DFT results

- Ta2S5 [P2/m, monoclinic], at 3 GPa: r2SCAN density of states within about 0.2 eV of the Fermi energy 0.468 states/eV per atom, enthalpy relative to the Cmmm phase -0.310 meV atom⁻¹
- Ta2CGe [R-3m, rhombohedral]: PBE density of states within about 0.2 eV of the Fermi energy 0.571 states/eV per atom, ⟨vF⟩ 5.727 10⁵ m/s
- Co2Ni3Cu2 [Cm], +1.6% uniaxial strain along [001]: PBEsol density of states within about 0.2 eV of the Fermi energy 1.124 states/eV per atom, near-EF spin polarization -68.31 %, max. atomic spin moment ms 1.670 Bohr magnetons, total energy per atom referenced to zero strain 1.511 meV atom⁻¹, uniaxial stress (tension positive) 2.832 GPa
- ScTaPb2Ge2 [C2, monoclinic], +4.5% biaxial strain in the (100) plane, other dimensions held: LDA density of states within about 0.2 eV of the Fermi energy 0.520 states/eV per atom
- iron arsenide [P63/mmc, hexagonal], started as wurtzite: AM05 (remark: not the ground state) density of states within about 0.2 eV of the Fermi energy 1.363 states/eV per atom, ⟨vF⟩ 2.293 10⁵ m/s, near-EF spin polarization -49.43 %, max. atomic spin moment ms 1.635 Bohr magnetons [expt.: FeAs (MnP type, Pnma): ordered moment = 0.51 μB (for Fe, double helix)]
- Mo2Co [Fm-3m, cubic], at 8 GPa: r2SCAN density of states within about 0.2 eV of the Fermi energy 1.159 states/eV per atom
- β-brass (CuZn) [Pm-3m, cubic]: LDA density of states within about 0.2 eV of the Fermi energy 0.238 states/eV per atom, ⟨vF⟩ 13.71 10⁵ m/s, polycrystalline shear modulus in the Voigt-Reuss-Hill approximation 38.27 GPa, Hill-averaged Young's modulus 105.9 GPa, elastic stiffness coefficient c11 157.8 GPa, elastic stiffness coefficient c12 147.5 GPa [expt.: shear modulus = 36.9 GPa (298 K, Hill average of single-crystal elastic constants, ultrasonic), C11 = 129 GPa (B2, single crystal, 298 K), C12 = 109.7 GPa (bcc, single crystal, ordered); CuZn (bcc): Young's modulus = 98.067 GPa (polycrystal)]
- Si2CGe [R3m]: WC density of states within about 0.2 eV of the Fermi energy 0.221 states/eV per atom, ⟨vF⟩ 7.676 10⁵ m/s
- TaSi3C2Ge2 [Pm, monoclinic], +1.6% uniaxial strain along [100]: PW91 density of states within about 0.2 eV of the Fermi energy 0.176 states/eV per atom
- B2 TiCu, started as CsCl type: PBE (remark: doubtful) density of states within about 0.2 eV of the Fermi energy 0.758 states/eV per atom, near-EF spin polarization -7.15 %
- AuSn [Pm-3m]: PBE density of states within about 0.2 eV of the Fermi energy 0.435 states/eV per atom, ⟨vF⟩ 12.39 10⁵ m/s, polycrystalline shear modulus in the Voigt-Reuss-Hill approximation 6.16 GPa, Hill-averaged Young's modulus 17.99 GPa, ΔE relative to P63/mmc 143.1 meV atom⁻¹ [expt.: AuSn (P63/mmc): Young's modulus = 87 GPa (nanoindentation)]
- Nb3V2N5 [Amm2, orthorhombic], +1% biaxial strain in the (100) plane: PBEsol density of states within about 0.2 eV of the Fermi energy 0.159 states/eV per atom, total energy per atom referenced to zero strain 4.481 meV atom⁻¹, average in-plane stress (tensile positive) 7.481 GPa